Computed values

With DFT (PBEsol), we obtain for a Zn atom occupying an In lattice site in InTi2N MAX phase (12.5% Zn) a lattice parameter a of 3.043 Å, a c of 13.82 Å, an avg. dopant–NN distance (12 neighbors) of 2.976 Å and a relative variation of the volume per atom of -1.091 %. With DFT-LDA, we obtain for SbPO5 (space group C2/c) a lattice parameter a of 6.704 Å, a unit-cell parameter b of 8.081 Å and a c of 7.007 Å. As measured, it has a = 6.791, b = 8.033, c = 7.046 Å (diffraction structure determination, on the paper's own axes). With DFT (PBEsol), we obtain for a (111) thin film of CdZr3 (about 8 Å thick) a lattice parameter a of 6.200 Å, an average nearest-neighbour interatomic distance of 3.046 Å and a vertical height h between the lowest and highest atoms of 5.123 Å. Calculations on a Se atom occupying a P lattice site in Al4PAs3 (space group R3m) (1 in 4) with r2SCAN meta-GGA yield a lattice parameter a of 3.993 Å, a c of 38.85 Å, an avg. dopant–NN distance (4 neighbors) of 2.551 Å and a relative variation of the volume per atom of 0.452 %. With DFT (PBEsol), we obtain for CaF2 (space group Fm-3m) a lattice parameter a of 5.425 Å. Experiment gives CaF2 (Fm-3m) a = 5.46 Å (fluorite, 298 K). Calculations on a Cd atom occupying a Tl lattice site in TlCsClBr (space group P4mm) (1 in 8) with DFT (PBE) yield a lattice parameter a of 4.834 Å, a c of 7.314 Å, an average distance from the dopant site to its nearest neighbor of 2.694 Å and a relative variation of the volume per atom of -0.838 %. Calculations on LiCl (space group Immm) (under -2% of biaxial strain in the (110) plane) with DFT (PBEsol) yield a lattice parameter a of 3.507 Å, a unit-cell parameter b of 3.622 Å and a c of 4.960 Å. With r2SCAN meta-GGA, we obtain for Cu substituting for Ir (next to 3 Ga and 6 Th) in ThIrGa (space group P31m) (1 in 9) a lattice parameter a of 7.220 Å, a c of 4.094 Å, an avg. dopant–NN distance (9 neighbors) of 2.949 Å and a relative variation of the volume per atom of -0.031 %.